With r²SCAN, we obtain for Bi₆SeO₁₂ (R-3, no. 148) an aa component of the lattice thermal conductivity tensor at 300 K (BTE with r2SCAN force constants) of 1.37 W m-1 K-1, a BTE-calculated b-direction phonon thermal conductivity κph at 300 K in r2SCAN of 1.37 W m-1 K-1, a c-axis phonon thermal conductivity κph at T = 300 K (Boltzmann transport equation, r²SCAN meta-GGA) of 2.31 W m-1 K-1, a phonon MFP at 50% of cumulative κL at 300 K from the Boltzmann transport equation with r2SCAN of 12.7 nm, a direction-averaged phonon thermal conductivity of the isotopically pure crystal at 300 K from the Boltzmann transport equation with r2SCAN of 1.68 W m-1 K-1 and a relative weight of four-phonon processes in the scattering of heat-conducting phonons at 300 K (r2SCAN Boltzmann transport) of 12.9 %.
Calculations on RbPO₃ (P2₁/c, no. 14) with r²SCAN yield an aa component of the lattice thermal conductivity tensor at 300 K (BTE with r2SCAN force constants) of 1.07 W m-1 K-1, a BTE-calculated b-direction phonon thermal conductivity κph at 300 K in r2SCAN of 4.03 W m-1 K-1, a c-axis phonon thermal conductivity κph at T = 300 K (Boltzmann transport equation, r²SCAN meta-GGA) of 1.12 W m-1 K-1, a phonon MFP at 50% of cumulative κL at 300 K from the Boltzmann transport equation with r2SCAN of 5.8 nm, a direction-averaged phonon thermal conductivity of the isotopically pure crystal at 300 K from the Boltzmann transport equation with r2SCAN of 2.13 W m-1 K-1 and a relative weight of four-phonon processes in the scattering of heat-conducting phonons at 300 K (r2SCAN Boltzmann transport) of 20.0 %.
With r²SCAN, we obtain for CsCd₄As₃ (P4/mmm, no. 123) an aa component of the lattice thermal conductivity tensor at 300 K (BTE with r2SCAN force constants) of 1.21 W m-1 K-1, a BTE-calculated b-direction phonon thermal conductivity κph at 300 K in r2SCAN of 1.21 W m-1 K-1, a c-axis phonon thermal conductivity κph at T = 300 K (Boltzmann transport equation, r²SCAN meta-GGA) of 0.41 W m-1 K-1, a phonon MFP at 50% of cumulative κL at 300 K from the Boltzmann transport equation with r2SCAN of 10.6 nm, a direction-averaged phonon thermal conductivity of the isotopically pure crystal at 300 K from the Boltzmann transport equation with r2SCAN of 0.94 W m-1 K-1 and a relative weight of four-phonon processes in the scattering of heat-conducting phonons at 300 K (r2SCAN Boltzmann transport) of 19.3 %.
With r2SCAN+rVV10, we obtain for ordered Mg₀.₅Zn₀.₅Se (Pmn2₁, no. 31) an aa component of the lattice thermal conductivity tensor at 300 K (BTE with r2SCAN force constants) of 13.89 W m-1 K-1, a BTE-calculated b-direction phonon thermal conductivity κph at 300 K in r2SCAN of 12.08 W m-1 K-1, a c-axis phonon thermal conductivity κph at T = 300 K (Boltzmann transport equation, r²SCAN meta-GGA) of 12.36 W m-1 K-1, a phonon MFP at 50% of cumulative κL at 300 K from the Boltzmann transport equation with r2SCAN of 109.1 nm, a direction-averaged phonon thermal conductivity of the isotopically pure crystal at 300 K from the Boltzmann transport equation with r2SCAN of 13.40 W m-1 K-1 and a relative weight of four-phonon processes in the scattering of heat-conducting phonons at 300 K (r2SCAN Boltzmann transport) of 15.0 %.
With r²SCAN, we obtain for SrP₂ (P2₁/c, no. 14) an aa component of the lattice thermal conductivity tensor at 300 K (BTE with r2SCAN force constants) of 1.60 W m-1 K-1, a BTE-calculated b-direction phonon thermal conductivity κph at 300 K in r2SCAN of 1.26 W m-1 K-1, a c-axis phonon thermal conductivity κph at T = 300 K (Boltzmann transport equation, r²SCAN meta-GGA) of 1.42 W m-1 K-1, a phonon MFP at 50% of cumulative κL at 300 K from the Boltzmann transport equation with r2SCAN of 25.6 nm, a direction-averaged phonon thermal conductivity of the isotopically pure crystal at 300 K from the Boltzmann transport equation with r2SCAN of 1.43 W m-1 K-1 and a relative weight of four-phonon processes in the scattering of heat-conducting phonons at 300 K (r2SCAN Boltzmann transport) of 5.1 %.
As measured, ZnS (F-43m) has a thermal conductivity of 27 W/(m K) (300 K) and a thermal conductivity of 27 W/(m K) (m-ZnS grade). Calculations on zinc blende ZnS (F-43m, no. 216) with r²SCAN yield an aa component of the lattice thermal conductivity tensor at 300 K (BTE with r2SCAN force constants) of 36.06 W m-1 K-1, a BTE-calculated b-direction phonon thermal conductivity κph at 300 K in r2SCAN of 36.06 W m-1 K-1, a c-axis phonon thermal conductivity κph at T = 300 K (Boltzmann transport equation, r²SCAN meta-GGA) of 36.06 W m-1 K-1, a phonon MFP at 50% of cumulative κL at 300 K from the Boltzmann transport equation with r2SCAN of 289.8 nm, a direction-averaged phonon thermal conductivity of the isotopically pure crystal at 300 K from the Boltzmann transport equation with r2SCAN of 40.66 W m-1 K-1 and a relative weight of four-phonon processes in the scattering of heat-conducting phonons at 300 K (r2SCAN Boltzmann transport) of 18.5 %.
Calculations on Cu₂AlS₃ (Cc, no. 9) with r²SCAN (remark: without scattering by electrons; metallic, and in good metals electrons carry most of the heat; the lattice part leaves out scattering by electrons, so may be too high) yield an aa component of the lattice thermal conductivity tensor at 300 K (BTE with r2SCAN force constants) of 11.21 W m-1 K-1, a BTE-calculated b-direction phonon thermal conductivity κph at 300 K in r2SCAN of 10.04 W m-1 K-1, a c-axis phonon thermal conductivity κph at T = 300 K (Boltzmann transport equation, r²SCAN meta-GGA) of 11.79 W m-1 K-1, a direction-averaged phonon thermal conductivity of the isotopically pure crystal at 300 K from the Boltzmann transport equation with r2SCAN of 10.97 W m-1 K-1 and a largest eigenvalue of κ_lat (r2SCAN, phonon BTE, T = 300 K) of 11.96 W m-1 K-1.
Calculations on BaZnPF (P4/nmm) with r²SCAN yield an aa component of the lattice thermal conductivity tensor at 300 K (BTE with r2SCAN force constants) of 5.31 W m-1 K-1, a BTE-calculated b-direction phonon thermal conductivity κph at 300 K in r2SCAN of 5.31 W m-1 K-1, a c-axis phonon thermal conductivity κph at T = 300 K (Boltzmann transport equation, r²SCAN meta-GGA) of 3.76 W m-1 K-1, a phonon MFP at 50% of cumulative κL at 300 K from the Boltzmann transport equation with r2SCAN of 29.8 nm, a direction-averaged phonon thermal conductivity of the isotopically pure crystal at 300 K from the Boltzmann transport equation with r2SCAN of 4.85 W m-1 K-1 and a relative weight of four-phonon processes in the scattering of heat-conducting phonons at 300 K (r2SCAN Boltzmann transport) of 6.7 %.
With r²SCAN, we obtain for Sr₂SnS₄ (Pnma, no. 62) an aa component of the lattice thermal conductivity tensor at 300 K (BTE with r2SCAN force constants) of 1.62 W m-1 K-1, a BTE-calculated b-direction phonon thermal conductivity κph at 300 K in r2SCAN of 2.64 W m-1 K-1, a c-axis phonon thermal conductivity κph at T = 300 K (Boltzmann transport equation, r²SCAN meta-GGA) of 2.93 W m-1 K-1, a phonon MFP at 50% of cumulative κL at 300 K from the Boltzmann transport equation with r2SCAN of 50.3 nm, a direction-averaged phonon thermal conductivity of the isotopically pure crystal at 300 K from the Boltzmann transport equation with r2SCAN of 2.43 W m-1 K-1 and a relative weight of four-phonon processes in the scattering of heat-conducting phonons at 300 K (r2SCAN Boltzmann transport) of 10.3 %.
Calculations on ordered ZnTe₀.₅S₀.₅ (I-42d, no. 122) with r²SCAN yield an aa component of the lattice thermal conductivity tensor at 300 K (BTE with r2SCAN force constants) of 13.96 W m-1 K-1, a BTE-calculated b-direction phonon thermal conductivity κph at 300 K in r2SCAN of 13.96 W m-1 K-1, a c-axis phonon thermal conductivity κph at T = 300 K (Boltzmann transport equation, r²SCAN meta-GGA) of 14.24 W m-1 K-1, a phonon MFP at 50% of cumulative κL at 300 K from the Boltzmann transport equation with r2SCAN of 218.9 nm, a direction-averaged phonon thermal conductivity of the isotopically pure crystal at 300 K from the Boltzmann transport equation with r2SCAN of 14.98 W m-1 K-1 and a relative weight of four-phonon processes in the scattering of heat-conducting phonons at 300 K (r2SCAN Boltzmann transport) of 19.2 %.
Calculations on MgNb₂O₆ (Pbcn, no. 60) with r²SCAN yield an aa component of the lattice thermal conductivity tensor at 300 K (BTE with r2SCAN force constants) of 5.24 W m-1 K-1, a BTE-calculated b-direction phonon thermal conductivity κph at 300 K in r2SCAN of 4.95 W m-1 K-1, a c-axis phonon thermal conductivity κph at T = 300 K (Boltzmann transport equation, r²SCAN meta-GGA) of 8.18 W m-1 K-1, a phonon MFP at 50% of cumulative κL at 300 K from the Boltzmann transport equation with r2SCAN of 36.5 nm, a direction-averaged phonon thermal conductivity of the isotopically pure crystal at 300 K from the Boltzmann transport equation with r2SCAN of 6.17 W m-1 K-1 and a relative weight of four-phonon processes in the scattering of heat-conducting phonons at 300 K (r2SCAN Boltzmann transport) of 3.0 %.
Calculations on BaCa₂Y₆O₁₂ (P-6, no. 174) with r²SCAN yield an aa component of the lattice thermal conductivity tensor at 300 K (BTE with r2SCAN force constants) of 2.29 W m-1 K-1, a BTE-calculated b-direction phonon thermal conductivity κph at 300 K in r2SCAN of 2.29 W m-1 K-1, a c-axis phonon thermal conductivity κph at T = 300 K (Boltzmann transport equation, r²SCAN meta-GGA) of 5.52 W m-1 K-1, a phonon MFP at 50% of cumulative κL at 300 K from the Boltzmann transport equation with r2SCAN of 13.1 nm, a direction-averaged phonon thermal conductivity of the isotopically pure crystal at 300 K from the Boltzmann transport equation with r2SCAN of 3.37 W m-1 K-1 and a relative weight of four-phonon processes in the scattering of heat-conducting phonons at 300 K (r2SCAN Boltzmann transport) of 6.4 %.
Calculations on CaAu₂O₄ (I4₁/a, no. 88) with r²SCAN yield an aa component of the lattice thermal conductivity tensor at 300 K (BTE with r2SCAN force constants) of 10.98 W m-1 K-1, a BTE-calculated b-direction phonon thermal conductivity κph at 300 K in r2SCAN of 10.98 W m-1 K-1, a c-axis phonon thermal conductivity κph at T = 300 K (Boltzmann transport equation, r²SCAN meta-GGA) of 11.99 W m-1 K-1, a phonon MFP at 50% of cumulative κL at 300 K from the Boltzmann transport equation with r2SCAN of 70.4 nm, a direction-averaged phonon thermal conductivity of the isotopically pure crystal at 300 K from the Boltzmann transport equation with r2SCAN of 11.35 W m-1 K-1 and a relative weight of four-phonon processes in the scattering of heat-conducting phonons at 300 K (r2SCAN Boltzmann transport) of 4.0 %.
As measured, AgInSe2 (I-42d) has a thermal conductivity of 3 W/(m K) (298 K). Calculations on CuAu-ordered AgInSe₂ with r²SCAN yield an aa component of the lattice thermal conductivity tensor at 300 K (BTE with r2SCAN force constants) of 1.32 W m-1 K-1, a BTE-calculated b-direction phonon thermal conductivity κph at 300 K in r2SCAN of 1.32 W m-1 K-1, a c-axis phonon thermal conductivity κph at T = 300 K (Boltzmann transport equation, r²SCAN meta-GGA) of 0.88 W m-1 K-1, a phonon MFP at 50% of cumulative κL at 300 K from the Boltzmann transport equation with r2SCAN of 8.0 nm, a direction-averaged phonon thermal conductivity of the isotopically pure crystal at 300 K from the Boltzmann transport equation with r2SCAN of 1.18 W m-1 K-1 and a relative weight of four-phonon processes in the scattering of heat-conducting phonons at 300 K (r2SCAN Boltzmann transport) of 41.2 %.
Calculations on tetragonal BiOI (P4/nmm) with r2SCAN+rVV10 yield an aa component of the lattice thermal conductivity tensor at 300 K (BTE with r2SCAN force constants) of 3.71 W m-1 K-1, a BTE-calculated b-direction phonon thermal conductivity κph at 300 K in r2SCAN of 3.71 W m-1 K-1, a c-axis phonon thermal conductivity κph at T = 300 K (Boltzmann transport equation, r²SCAN meta-GGA) of 0.57 W m-1 K-1, a phonon MFP at 50% of cumulative κL at 300 K from the Boltzmann transport equation with r2SCAN of 17.5 nm, a direction-averaged phonon thermal conductivity of the isotopically pure crystal at 300 K from the Boltzmann transport equation with r2SCAN of 2.67 W m-1 K-1 and a relative weight of four-phonon processes in the scattering of heat-conducting phonons at 300 K (r2SCAN Boltzmann transport) of 15.4 %.
Calculations on AlTe (R3m, no. 160) with r2SCAN+D4 yield an aa component of the lattice thermal conductivity tensor at 300 K (BTE with r2SCAN force constants) of 25.10 W m-1 K-1, a BTE-calculated b-direction phonon thermal conductivity κph at 300 K in r2SCAN of 25.10 W m-1 K-1, a c-axis phonon thermal conductivity κph at T = 300 K (Boltzmann transport equation, r²SCAN meta-GGA) of 1.32 W m-1 K-1, a relative weight of four-phonon processes in the scattering of heat-conducting phonons at 300 K (r2SCAN Boltzmann transport) of 15.0 %, a phonon MFP at 50% of cumulative κL at 300 K from the Boltzmann transport equation with r2SCAN of 104.9 nm and a direction-averaged phonon thermal conductivity of the isotopically pure crystal at 300 K from the Boltzmann transport equation with r2SCAN of 19.44 W m-1 K-1.